Computed values

According to harmonic transition-state theory on RPBE//rev-vdW-DF2, the decomposition of surface-bound NH₃ to surface-bound NH₂ and H on Rh(111) with 2.0 coadsorbed CH₂CHCH₂ per nm² (supercell area of 1.01 nm²) has a log10 of the forward rate constant in s⁻¹ (200 °C) of 0.6, a log10 of the forward rate constant in s⁻¹ (300 °C) of 2.7, a log10 of the forward rate constant in s⁻¹ (400 °C) of 4.3, a log10 of the backward rate constant in s⁻¹ (300 °C, per site at unit coverages) of 4.3 and a log10 of the reaction probability per collision from the gas (300 °C, if the layer doesn't block it) of -10.4.

According to r2SCAN with HSE06 band edges, a gadolinium atom occupying a carbon lattice site (Gd_C) in 4H-silicon carbide (space group No. 186) (2a site, 4-fold coordinated by Si, average neighbour distance 1.89 Å, at the chemical potentials giving the lowest formation energy, μ_Gd = -1.19 eV and μ_C = 0 eV referenced to the elements) (remark: not converged with the cell's size; an unsure finite-size correction; the guest's 4f shell is frozen; not checked against measurements) has a formation energy with Fermi level at valence band top (charge +4) of 5.59 eV and a formation energy with Fermi level at valence band top (charge +3) of 6.30 eV.

According to r²SCAN, interstitial N at the (211) twin boundary in C11b MoSi2 (one solute atom per 0.85 nm²) (remark: not checked against measurements) has a segregation energy from an interstitial site in bulk MoSi2 (negative if bound) (most stable site) of -2.26 eV.

According to rev-vdW-DF2//r2SCAN+rVV10, the reaction W-[C2H6Si]* + HfCl4 → W-HfCl3* + [C2H6Si]Cl* at a full inhibitor layer of dichlorodimethylsilane (bound by SiMe2Cl2 → SiC2H6* + 2 Cl*; 2.0 per nm²) on bare W(110) (1.48 nm² cell) (remark: not checked against measurements; from a constrained structure, not a true saddle) has a transition-state energy (relative to the separated reactants) of 1.34 eV and an activation barrier (from the adsorbed state) of 2.28 eV.

At the ωB97M-V/SMD//B3LYP-D4 level, the aqueous oxidation of the Si-C bond of Si(OH)3-CH3 (a cluster model of a low-k organosilicate) by H2O2 with F⁻ (3 additional explicit water molecules, 1 M preassociated etchant, stepwise oxidation) (remark: this method missed its lab check; probably too high, as this functional overestimates saddles with a long O-O bond) shows a Gibbs energy of the second transition state relative to the separated reactants (C-O forms, Si-C breaks, O-O breaks and H transfer, 25 °C) of 166.7 kJ/mol.

According to ωB97M-V/SMD//B3LYP-D4, acid hydrolysis of the Si–N bond in the silicon nitride cluster model Si(NHSiH₃)F₂-NHSiH₃ by H₃O⁺ in aqueous solution (1 M etchant, 3 more waters treated explicitly, associative channel) (remark: this method missed its lab check; the change with temperature is unreliable; ωB97M-V's Si-N barriers are far below those from measured etch rates) has a Gibbs energy barrier at 80 °C (largest rise from the reactants or any minimum reached first) of 68.7 kJ/mol, a log10 of the Eyring rate per bond in s⁻¹ (80 °C, 1 mol/L of etchant) of 2.7, a Gibbs energy barrier at 160 °C (largest rise from the reactants or any minimum reached first) of 82.7 kJ/mol and a log10 of the Eyring rate per bond in s⁻¹ (160 °C, 1 mol/L of etchant) of 3.0.

At the HSE level, manganese at a substitutional site (Mn_Si) in diamond cubic silicon (space group No. 227) (charge -1, spin 2, about Cs symmetry, nucleus: Si with 3 Si at 2.33 Å and 1 Mn at 2.43 Å, 2.43 Å from the atom with the most spin) (remark: may be spin-contaminated; the isotropic part lacks core polarization) shows a principal ²⁹Si hyperfine value (smallest in size) of 16.7 MHz, a principal ²⁹Si hyperfine value (middle in size) of 17.4 MHz and a principal ²⁹Si hyperfine value (largest in size) of 17.9 MHz.

According to scalar-relativistic CCSD(T), an isolated pair of neutral Rb and Ta atoms (lowest electronic state found, head-on collision, by centre-of-mass energy) (remark: not checked against measurements; lacks spin-orbit coupling, which matters here; less sure, as one determinant describes the pair poorly) has a distance of closest approach (at 1 eV) of 2.397 Å and a distance of closest approach (at 3 eV) of 2.106 Å.

At the RPBE on rescaled r2SCAN geometries level, a suspended 0.47 nm diameter [010]-oriented nanowire of iridium monosilicide (IrSi) (space group No. 62) (periodic Ir₂Si₂ cell of 4 atoms, current parallel to the wire, at 300 K) (remark: not checked against measurements) shows a ballistic conductance (Fermi level shifted by -0.2 eV) of 1.03 G₀, a ballistic conductance (Fermi level shifted by -0.1 eV) of 1.02 G₀, a ballistic conductance (Fermi level shifted by +0.1 eV) of 1.97 G₀ and a ballistic conductance (Fermi level shifted by +0.2 eV) of 2.01 G₀.

According to a collision-limit estimate on CCSD(T)//PBE0-D3(BJ), the gas-phase reaction AlCl3(CO) → AlCl3 + CO (remark: not checked against measurements) has a log10 of an upper bound on the high-pressure rate constant in s⁻¹ (200 °C) of 12.1 and a log10 of an upper bound on the high-pressure rate constant in s⁻¹ (300 °C) of 13.0.

At the r²SCAN level, the hydrogen–hydrogen complex (Hᵢ–Hᵢ) in rock-salt magnesia (charge 0, C3v symmetry, atom: one of the defect's two H, with 1 H and 4 Mg as neighbours) (remark: the structure may be metastable in r2SCAN; the structure changed as it relaxed) shows a single-atom (Einstein) wavenumber (stiffest axis, with all other atoms held) of 2903 cm-1, a single-atom (Einstein) wavenumber (middle axis, with all other atoms held) of 1233 cm-1 and a single-atom (Einstein) wavenumber (softest axis, with all other atoms held) of 1222 cm-1.

At the optB88-vdW//rev-vdW-DF2 level, the reaction CH3CCHC(CH2)O* → CH3CCHCCH2* + O* on Co/Si-terminated CoSi(100) (remark: not checked against measurements) shows a reaction energy (each species adsorbed separately) of -0.36 eV.

According to r2SCAN + transition-state theory, an O vacancy holding two H in amorphous In-Ga-Zn oxide (In:Ga:Zn = 5:1:6) (average over sites) (remark: a learned potential made the glass; not checked against measurements) has a log10 of the lowest-barrier hop's rate per second (charge 0, H moves among the metals, at 100 °C) of 3.8, a log10 of the lowest-barrier hop's rate per second (charge 0, H moves among the metals, at 250 °C) of 6.5 and a log10 of the lowest-barrier hop's rate per second (charge 0, H moves among the metals, at 400 °C) of 7.9.

According to transition-state theory on optB88-vdW//r2SCAN+rVV10, trimethoxy(propyl)silane adsorbed on O-covered TiN(111) (1 ML O in the sites the next N layer would occupy), 1/3 of the O carrying H (surface cell area 0.93 nm²) (remark: not checked against measurements; includes a surface proton's move) has a Arrhenius activation energy of molecular desorption (250 °C) of 1.34 eV, a log10 of the rate constant of molecular desorption in s⁻¹ (150 °C) of 3.4, a log10 of the rate constant of molecular desorption in s⁻¹ (250 °C) of 6.4, a log10 of the rate constant of molecular desorption in s⁻¹ (350 °C) of 8.5 and a log10 of the rate constant of molecular desorption in s⁻¹ (450 °C) of 10.0.

At the LAK with a full core hole on r2SCAN geometries level, an O atom (neighbours Ga at 1.93 Å (which has 4 O), Zn at 1.96 Å (3 O), In at 2.13 Å (5 O), In at 2.48 Å (5 O); 2.03 Å from the defect) at an O vacancy (charge +2; the missing O was bonded to 2 In and 1 Zn; nearest metals In at 1.9 Å, In at 2.3 Å, Zn at 2.4 Å, Ga at 3.4 Å and Ga at 3.5 Å) in InGaZnO₄ (amorphous) (convolved with a 1 eV broadening function, energies calibrated on the observed peak of ZnO) (remark: such values missed their lab check; a learned potential made the glass; includes a lasting rearrangement of the glass) shows an onset of the O K-edge absorption (where the cross-section reaches 0.25 Mb) of 531.97 eV, a centroid of the O K-edge absorption (over 528 to 548 eV) of 538.20 eV, a peak energy of the O K-edge absorption (1st of 2 peaks) of 533.6 eV and a peak energy of the O K-edge absorption (2nd of 2 peaks) of 537.7 eV.

At the ωB97M-V//ωB97X-D3(BJ) level, the gas-phase dissociation CH2OMe⁺ → CH3OCH + H⁺ (parent molecule: methoxymethyl radical) (remark: not checked against measurements) shows a dissociation energy at 0 K of 9.89 eV.

At the PBEsol on r2SCAN geometries level, Ge on N's site at the I1 stacking fault on (0001) in InN (space group P63mc) (charge -1) (remark: not checked against measurements) shows a segregation energy (on the site nearest the fault plane, negative if bound, from the side of the polar fault on which the guest's energy is lower) of -0.069 eV.

According to RPBE, the exchange of a solute Re atom with a neighboring Ru vacancy in ruthenium metal (Ru) (space group No. 194) (d = 2.7 Å, Δ(x, y, z) = (1, 1, 0) in fractional coordinates) (remark: not checked against measurements) has an energy barrier of 2.35 eV.

At the HSE06-D3(BJ)//r2SCAN+rVV10 level, the reaction Hf* + 4 F* + 4 NH3(g) → Hf vacancy + Hf(NH2)4(g) + 4 HF(g) at a top Hf atom (originally bonded to already come out onto the surface, 6.3 Å from its site, and has 6 F) on F-terminated m-HfO₂(-111) (18.3 F nm⁻²) (for a reconstructed variant of the surface, lateral cell area 1.31 nm²) (remark: r2SCAN+rVV10 missed its lab check on which materials etch; the surface has many rebuilt forms, and lower ones may exist; the surface is metastable, as it has a lower form) shows an overall reaction energy per atom removed of 7.37 eV.

At the r2SCAN+rVV10 level, single Mn atom on freestanding monolayer 1H-MoSe₂ with an O_Se substitutional defect in the upper face (adsorption site on approach from below) (remark: this method missed its lab check) shows a height above the sheet's mid-plane of -3.33 Å.

According to LDA, (Y, Ta) co-doped monoclinic ZrO₂ (P21/c) with 6.25% Y and 6.25% Ta on the cation sites (-2% biaxial strain relative to the polar phase's (001) plane, lowest-energy orientation for this phase, one Zr₂₈Y₂Ta₂O₆₄ SQS cell) (remark: not checked against measurements) has an energy relative to the polar Pca21 film of -22.3 meV per formula unit.

According to RPBE//rev-vdW-DF2, the reaction (Cp)* + O* → cyclo[CCHCHCHCH]* + OH* on Ni(111) (remark: not checked against measurements) has a reaction energy (each species adsorbed separately) of 0.92 eV.

According to r²SCAN, wurtzite Al₀.₇₅Sc₀.₂₅N with 2.08% Gd on the cation sublattice (zero stress, one Al₃₅Sc₁₂GdN₄₈ special quasirandom structure (SQS)) (remark: not checked against measurements) has a lattice constant a of 3.236 Å and a lattice constant c of 5.034 Å.

According to HSE06-D3(BJ)//r2SCAN+rVV10, the reaction O-H* + TaCl5 → O-TaCl4* + HCl at a full inhibitor layer of (dimethylamino)trimethylsilane (bound by SiMe3(NMe2) + H* → SiC3H9* + C2H7N; 2.8 per nm²), less one molecule per cell, on amorphous SiO2 with 4.1 OH per nm² (1.45 nm² cell) (remark: not checked against measurements; one patch of a glass that a learned potential made; the slab has a lower form) has a transition-state energy (relative to the separated reactants) of -0.05 eV, an activation barrier (from the adsorbed state) of 0.89 eV, a shift of the transition-state energy by the inhibitor (inhibited less uninhibited surface, each at its best site) of 0.40 eV, a reaction energy (from the separated reactants to the adsorbed products) of -0.58 eV and a reaction energy (from the separated reactants to the separated products) of -0.21 eV.

According to ωB97X-D3(BJ), gaseous Fe(CO)4(SMe2) (name: tetracarbonyl(dimethyl sulfide)iron) has a Hirshfeld charge on the Fe atom of -0.11 e, a least positive Hirshfeld charge on one carbonyl ligand of -0.08 e, a most positive Hirshfeld charge on one carbonyl ligand of 0.01 e and a Hirshfeld charge on the dimethyl sulfide ligand of 0.31 e.

According to r²SCAN, a copper atom occupying a silicon lattice site (Cu_Si) in rhodium silicide (RhSi) (space group No. 62) (remark: not checked against measurements) has a formation energy relative to that of Cu's most stable site (extreme Rh-rich limit, where a native defect costs no energy) of 0.00 eV, a formation energy relative to that of Cu's most stable site (extreme Si-rich limit, where a native defect costs no energy) of 3.68 eV and a formation energy relative to that of Cu's most stable site (chemical potentials midway between their two extremes) of 0.58 eV.

According to GGA-PBEsol, rutile TiO₂ codoped with 1 Al_Ti and 1 F_O per 8 f.u. (+2% biaxially strained (110) film, most favorable arrangement found, P1 structure, a ≤ b in the ideal rutile setting) (remark: not checked against measurements; the cell is polar, so this may be a frozen ferroelectric's response; undoped rutile TiO2 comes out much too soft; includes local shifts around the defects) has an ionic polarization from formal charges of 3.2 μC/cm².

At the r²SCAN level, tetragonal yttrium dicarbide (space group No. 139) shows a lattice constant a of 3.6763 Å and a lattice constant c of 6.1843 Å. Measurements on it find a = 3.664, c = 6.169 Å (diffraction).

At the rev-vdW-DF2 level, an ordered monolayer of the phosphonic acid C11H25O4P (R-PO(OH)2 → RPO3H* + H*, R = 11-hydroxyundecyl, H* on a surface anion) on pristine α-Al₂O₃(0001) (packing density 5.11 molecules/nm², 1 per supercell) (remark: this kind of calculation missed its lab check; protons moved, so the layer isn't quite the equation's product; includes a rearrangement of the surface) shows a monolayer thickness (from the uncoated surface's top atom to the molecules', not counting H) of 15.7 Å.

According to r²SCAN, the oxygen–hydrogen complex (O_As–Hᵢ) in zinc-blende aluminum arsenide (charge 0, Cs symmetry, atom: the defect's H, with 2 Al as neighbours) (remark: further local modes may be missing) has a bond angle Al-H-Al of 174 degrees.

According to rev-vdW-DF2, SiI(CH3)3 adsorbed on Mo(110) has a shortest bond from adsorbate I to surface Mo of 2.89 Å, a longest C-Si bond length within the adsorbate of 1.87 Å and a Si-I bond length within the adsorbate of 2.63 Å.

According to B2GP-PLYP-D3(BJ)//ωB97X-D3(BJ), gaseous SiF3(NHtBu) (name: (tert-butylamino)trifluorosilane) (remark: not checked against measurements; the ion is at best metastable; a dipole-bound anion wouldn't show in this basis) has an adiabatic electron affinity of -0.90 eV.